First-principles data

We ran optB86b-vdW on hexagonal LaBr3 and found that its average volume per atom is 30.6 Å³ per atom. Experimentally, LaBr3 (P63/m) has a volume of 30.98 Å³/atom (diffraction). We ran PET-OMat (a learned potential that was trained on PBE), at its own relaxed structure and not DFT's on LiH (Fm-3m) and found that its average volume per atom is 8.0 Å³ per atom. When it is measured, the volume is 8.45 Å³/atom (diffraction). When α-GeTe (R3m) is calculated with revTPSS, the ΔH_f is -0.10 eV per atom. Experimentally, it has a formation enthalpy of -7.8 kcal/mol (298 K). We ran vdW-DF3-opt2 on KI (Fm-3m) and found that its polycrystalline shear modulus G is 7.01 GPa, its effective isotropic Young modulus Y is 17.9 GPa, its aggregate Poisson's ratio is 0.281, its c11 is 35.4 GPa, its c12 is 2.7 GPa and its c13 is 2.7 GPa. In experiments on it, the shear modulus is 6.2 GPa (cubic), the Young's modulus is 14 GPa, the Poisson's ratio is 0.3, the C11 is 27.6 GPa (295 K) and the C12 is 4.3 GPa (cubic, single crystal, 298 K). When α-Li2O is calculated with r²SCAN0, the polycrystalline shear modulus G is 80.3 GPa, the effective isotropic Young modulus Y is 187 GPa, the aggregate Poisson's ratio is 0.165, the c11 is 230 GPa, the c12 is 24.7 GPa and the c13 is 24.7 GPa. When it is measured, the Young's modulus is 140 GPa (ceramic), the C11 is 216 GPa and the C12 is 21.5 GPa (300 K, inelastic neutron scattering). We ran optB86b-vdW on monoclinic Ba2TiO4 and found that its average volume per atom is 17.6 Å³ per atom. When it is measured, the volume is 17.61 Å³/atom (diffraction). We ran r²SCAN0 on Mo5Ge3 (P63/mcm) and found that its spin contribution to the Mo magnetic moment is 0.67 μ_B. When CuB2O4 (I-42d) is calculated with r²SCAN+D3, the spin contribution to the Cu magnetic moment is 0.70 μ_B.